First-principles data

| formula | space group | system | theory | remark | result | experiment |
|---|---|---|---|---|---|---|
| TiO(SO4)·H2O | P212121 | - | r²SCAN+rVV10 | - | enthalpy of formation -1.9 eV per atom | - |
| MgTe₆O₁₃ | R3̄ | (31̄2̄1) surface plane | DFT-r2SCAN | - | E_vac − E_VBM 5.9 eV | - |
| stannite Cu₂HgGeTe₄ | I4̄2m | - | r²SCAN+rVV10 | - | mean atomic volume 28 Å3/atom | - |
| ScNiSi | Pnma | - | DFT-r2SCAN | - | mass density 4.95 g/cm³; energy above the lowest-energy combination of other phases -45 meV per atom; atomization energy per atom 5.36 eV per atom; DOS at the Fermi level 0.43 per eV per atom | - |
| Ti₂NbTl | Cmcm | (110) surface plane | DFT-r2SCAN | - | WF 4.2 eV | - |
| Sb2OSe2 | C2/m | - | r²SCAN+rVV10 | - | mass density 5.77 g/cm³; energy above the lowest-energy combination of other phases 6 meV per atom; atomization energy per atom 3.42 eV per atom | - |
| BiSbTeSe2 | R3m | - | r²SCAN+rVV10 | - | enthalpy of formation -0.3 eV per atom | - |
| ScFe2Si2 | I4/mmm | - | DFT-r2SCAN | - | mass density 4.92 g/cm³; energy above the lowest-energy combination of other phases 30 meV per atom; atomization energy per atom 5.08 eV per atom; DOS at the Fermi level 0.35 per eV per atom | - |
| Na2Ti3Cl8 | R3m | - | r²SCAN+rVV10 | the magnetic order is undecided | largest site-resolved magnetic moment 1.27 Bohr magnetons; net magnetization 0.08 T; magnetic energy difference ΔE = E_other − E_FM (lowest-energy other order) -44 meV per magnetic atom | - |
| K₃Cu₃P₂ | R3̄m | - | DFT-r2SCAN | - | compression modulus 30 GPa | - |
| CuGe₂As₃ | Cc | - | DFT-HSE06 | - | calculated E_g 0.1 eV | - |
| Ti2TaSi2 | P4/mbm | (111) surface | DFT-r2SCAN | - | E_surf 2.5 J/m² | - |
| Ag2InAlTe4 | I-4 | - | r²SCAN+rVV10 | - | mean atomic volume 32 Å3/atom | - |
| Magnéli phase V₄O₇ | - | - | DFT-r2SCAN | - | total magnetic moment per atom 0.5 μB/atom | - |
| Ag2BeSiTe4 | I-4 | - | DFT-HSE06 | - | calculated direct gap E_g^dir 1.83 eV | - |
| Ca4Fe9O17 | P1 | - | r²SCAN+U | - | mass density 4.36 g/cm³; energy above the lowest-energy combination of other phases 13 meV per atom | - |
| KLi₂As | Pmmn | (010) surface plane | DFT-r2SCAN | - | E_surf 0.4 J/m² | - |
| Bi3FeO6 | Cmc21 | - | DFT-HSE06 | - | calculated direct gap E_g^dir 3.44 eV | - |
| Ba₆ZrS₈ | Fm3̄m | (210) surface plane | DFT-r2SCAN | - | E_surf 0.6 J/m² | - |
| BaSr₂(PO₄)₂ | R3̄m | - | derived from AFQMC on cohesion (with the RPA's size correction) | - | correlation contribution to E_coh 1.99 eV per atom | - |
| Cs₂PdH₆ | Fm3̄m | - | DFT-r2SCAN | - | reaction energy for H₂ evolution 0.13 eV per molecule; first-step weight loss due to H₂ release 0.53 % | - |
| Fe₇Co | Im3̄m | - | DFT-r2SCAN | - | mean atomic volume 12 Å3/atom | - |
| B2 CoGa | Pm-3m | double counting: fixed, bands: r2scan, kelvin: 600 | r²SCAN+DMFT at 600 K with a fixed double counting, paramagnetic | - | paramagnetic DMFT band gap 0.0 eV; long-time local moment from DMFT 0.21 Bohr magnetons; instantaneous on-site magnetic moment m_inst (DMFT) 1.379 Bohr magnetons | - |
| ordered Sr₀.₅Ca₀.₅O₂ | C2 | - | DFT-HSE06 | - | calculated direct gap E_g^dir 5.63 eV | - |
| cubic double perovskite Pb₂MgWO₆ | - | - | DFT-r2SCAN | - | mean atomic volume 13 Å3/atom | Pb2MgWO6 (Pnma): volume = 12.88 Å³/atom (diffraction) |
| Cs2CoSiO4 | Cmc21 | - | PBEsol+DMFT at 600 K, paramagnetic | - | maximum instantaneous local moment along a single axis (DMFT) 2.91 Bohr magnetons; largest long-lived local moment along one axis in paramagnetic DMFT 2.88 Bohr magnetons | - |
| Cd₃O₂S | Cc | - | DFT-HSE06 | - | mean atomic volume 19 Å3/atom | - |
| Mg3PtAg2 | P-3m1 | - | the RPA on a reaction (on r²SCAN's orbitals, with some energies from r²SCAN) | with the correction of another form of a product | ΔE_RPA for release of Mg(s) 0.26 eV per Mg atom | - |
| Mg₃(BO₃)(OH)₂F | P2₁/m | - | derived from the RPA on the volume (on r²SCAN's orbitals) | - | density (RPA) 2.846 g/cm³ | - |
| Nb3N2 | Immm | - | DFT-r2SCAN | - | mass density 8.24 g/cm³; energy above the lowest-energy combination of other phases 96 meV per atom; atomization energy per atom 6.85 eV per atom; DOS at the Fermi level 0.54 per eV per atom | - |
| Hf₆Fe₁₆Si₇ | Fm3̄m | - | DFT-r2SCAN | - | compression modulus 160 GPa | - |
| Sr₃Au₈ | Immm | - | the RPA on formation and cohesion (on r²SCAN's orbitals) | - | E_f (RPA) -0.56 eV per atom; E_coh (RPA) 3.37 eV per atom | - |